Compound	Symmetry	System	Theory	Remark	Result	experiment
ordered Sn0.2Si0.8C	#156	+1.5% biaxial strain in (0001), no Poisson relaxation	HSE06@PBE	-	calculated electronic band gap 1.9 eV	-
SnTiBa2O6	#123	+3% biaxial strain parallel to (110)	PET-OMAD-S (machine-learned potential)	-	energy relative to the unstrained structure 21.29 meV/atom; average in-plane stress (σxx + σyy)/2 (tensile > 0) 8.056 GPa	-
MgCa3	#225	-	rSCAN	-	mean density of states in a window of roughly ±0.2 eV centred on EF 1.074 states/eV per atom; mean Fermi velocity ⟨vF⟩ 3.591 10⁵ m/s	-
AgInTe2	R-3m	-	SevenNet-l3i5 (machine-learned potential)	-	wavenumber of the lowest-lying optical phonon at the Brillouin zone centre (negative if imaginary) 16.28 1/cm	-
LiPSe2	#9	+1.6% biaxial strain parallel to (100)	DFT-PBEsol	-	harmonic mean of the directional hole effective masses 0.441 m_0; energy relative to the unstrained structure 2.390 meV/atom; average in-plane stress (σxx + σyy)/2 (tensile > 0) 1.097 GPa	-
TiVO4	#65	-	DFT-r2SCAN	-	total magnetic moment per atom 0.2 μB/atom	-
ordered Hf0.5Zr0.5O2	#7	1.5 GPa	DFT-r2SCAN	doubtful	harmonic mean of the directional hole effective masses 2.529 m_0	-
AlGa2As3	#156	-	DFT-PBEsol	-	mean atomic volume 23 Å³/atom	-
Mo4S5Se3	P3m1	+1.2% biaxial strain in the (0001) plane	PBE+D3(BJ)	doubtful: the gap is so narrow that the bands may be inverted	average electron effective mass 0.83 m_0	-
K2PtCl6-type MoRb2Cl6	-	-	DFT-PBE	doubtful	maximum local spin moment 1.337 μB	-
La3NbO7	Cmcm	+3% biaxial strain in the (001) plane	DFT-PBE	-	maximum first-shell bond length around lanthanum 2.890 angstrom; strain perpendicular to the (001) plane -1.707 %	-
Ni	#225	-	DFT-r2SCAN	-	Debye temperature from elastic constants 513.7 K	Debye temperature = 450 K (calorimetric, low-temperature limit)
ReW2NbTe8	#25	-	rev-vdW-DF2	-	formation energy per atom -0.1 eV per atom	-
PtCo3Si4	#146	shear strain of +3.38% between the [11-20] and [0001] directions	GFN1-xTB (tight binding)	-	energy relative to the unstrained structure 2.681 meV/atom; shearing stress 1.975 GPa	-
SnSiO4	C2221	-	DFT-PBE	-	mean atomic volume 17 Å³/atom	-
TiSnPb2O6	#160	-	PET-OMat-S (machine-learned potential)	-	mean atomic volume 14 Å³/atom	-
alpha-Ti	-	-	WC	-	mean atomic volume 17 Å³/atom	volume = 17.64 Å³/atom (diffraction)
alpha-Ta2C	#164	-1.2% biaxial strain parallel to (0001)	DFT-r2SCAN	doubtful	mean Fermi velocity ⟨vF⟩ 4.484 10⁵ m/s	-
AgY6Zn	#187	-	SevenNet-l3i5 (machine-learned potential)	-	formation energy per atom 0.0 eV per atom	-
Sn4Pb2SSe5	#8	uniaxially strained by -0.5% along [001]	DFT-PBE	-	energy relative to the unstrained structure 0.069 meV/atom; uniaxial stress σ (positive in tension) -0.151 GPa	-
InMn3O6	#146	-	PET-OMat-S (machine-learned potential)	not the ground state; without LO-TO splitting	highest-frequency Γ mode without LO–TO splitting 548 1/cm	-
Ta2Nb3C5	Immm	-0.75% uniaxial strain along [100]	DFT-PBE	-	mean density of states in a window of roughly ±0.2 eV centred on EF 0.339 states/eV per atom	-
CrNbHfN3	#156	uniaxially strained by +2% along [0001]	AM05	-	calculated electronic band gap 0.0 eV	-
AsSbSeTe2	#44	-	SCAN	-	mean density of states in a window of roughly ±0.2 eV centred on EF 0.564 states/eV per atom	-